DFT results

* Ge2O8SiSn [P-1, No. 2], biaxial ε∥ = +2%, (001) plane: rigid-ion Morse (force field) volume 10.0 Å³ per atom
* Mg5HgO6 [C2/m]: SevenNet-0 (machine-learned potential) volume 10.6 Å³ per atom
* HgS4Zn3 [P3m1, No. 156]: PET-OMat-S (machine-learned potential) volume 21.8 Å³ per atom
* monoclinic ZrO2 [P21/c]: rigid-ion Morse (force field) volume 11.8 Å³ per atom; vs experiment: volume 11.74 Å³/atom (diffraction)
* HfZrSi2 [P21/m], +0.5% biaxial strain in the (001) plane: CHGNet 0.3.0 (machine-learned potential) volume 17.5 Å³ per atom
* rock-salt titanium nitride [Fm-3m, No. 225], at p = 9 GPa: PBEsol volume 9.1 Å³ per atom; vs experiment: TiN (Fm-3m) at ambient pressure: volume 9.49 Å³/atom (diffraction)
* AuLaO2 [R-3m, No. 166]: PBE volume 19.9 Å³ per atom
* cubic perovskite PbSnO3 [Pm-3m]: PBEsol volume 13.5 Å³ per atom; vs experiment: PbSnO3 (Fd-3m): volume 15.39 Å³/atom (diffraction)
* face-centered cubic silver: PBE volume 17.8 Å³ per atom; vs experiment: volume 17.05 Å³/atom (293 K, diffraction)
* GaNi3 [Fm-3m, No. 225]: r2SCAN volume 11.1 Å³ per atom
* PdWS4 [Imma]: PET-OMat-S (machine-learned potential) volume 20.4 Å³ per atom
* BeSe4Zn3 [R3m, No. 160]: SevenNet-0+D3(BJ) (machine-learned potential) volume 21.3 Å³ per atom
* alpha-alumina: PBE volume 8.8 Å³ per atom; vs experiment: volume 8.50 Å³/atom (diffraction)
* Cd2Hg3Te6Zn [P3m1, No. 156], P3m1 ordering, 10% unlike pairs: PET-OMAD-S (machine-learned potential) volume 33.4 Å³ per atom
* In2PSb [R3m, No. 160], uniaxial [0001] strain of -1.5%: vdW-DF-cx volume 30.4 Å³ per atom
* HfSSe [P3m1]: PET-OMat-S+D3(BJ) (machine-learned potential) volume 22.9 Å³ per atom
* technetium mononitride [P63/mmc, No. 194], biaxial ε∥ = -1.2%, (0001) plane: CHGNet 0.3.0 (machine-learned potential) volume 9.7 Å³ per atom
* AlGaP2 [R3m, No. 160]: PET-OMat-S (machine-learned potential) volume 20.9 Å³ per atom
* Ba2O6PbZr [P4/mmm, No. 123], uniaxial [001] strain of +2%: r2SCAN volume 15.4 Å³ per atom
* Al2Ga2InSb5 [Cm, No. 8], biaxial ε∥ = +1.6%, (010) plane: PBE volume 32.0 Å³ per atom
* KBiHf2O6 [P4/mmm]: PBEsol volume 13.6 Å³ per atom
* Co4NbTa [P-6m2, No. 187]: PET-OMat-S (machine-learned potential) volume 12.7 Å³ per atom
* PbZnSSe [P3m1]: PET-MAD-S 1.6 (machine-learned potential) volume 28.3 Å³ per atom
* Al3Ga2NP4 [Cm, No. 8], biaxial ε∥ = -0.5%, (100) plane: GFN1-xTB (tight binding) volume 19.6 Å³ per atom
* wurtzite gallium nitride: PET-OMat-S (machine-learned potential) volume 11.8 Å³ per atom; vs experiment: volume 11.52 Å³/atom (diffraction)
* AgLaO4Ti [I4mm, No. 107]: PBEsol volume 12.8 Å³ per atom; vs experiment: AgLaO4Ti (P4/nmm): volume 13.31 Å³/atom (diffraction)
* platinum silicide [F-43m, No. 216], at p = 12 GPa: PBEsol volume 18.0 Å³ per atom; vs experiment: PtSi (Pnma) at ambient pressure: volume 14.95 Å³/atom (diffraction)
* IrPd [R-3m, No. 166], biaxial ε∥ = +1.2%, (0001) plane: r2SCAN volume 14.8 Å³ per atom
* B2 cobalt aluminide [Pm-3m, No. 221], uniaxial [111] strain of +4.5%: EAM (force field) volume 11.2 Å³ per atom
* Co2GeSi [P21, No. 4]: r2SCAN volume 11.3 Å³ per atom
* AlAu2Mg [P63/mmc, No. 194], uniaxial [0001] strain of -1%: MACE-MPA-0 (machine-learned potential) volume 18.2 Å³ per atom
* MoSi6W2 [C222, No. 21], biaxial ε∥ = -2%, (001) plane: RPBE volume 13.3 Å³ per atom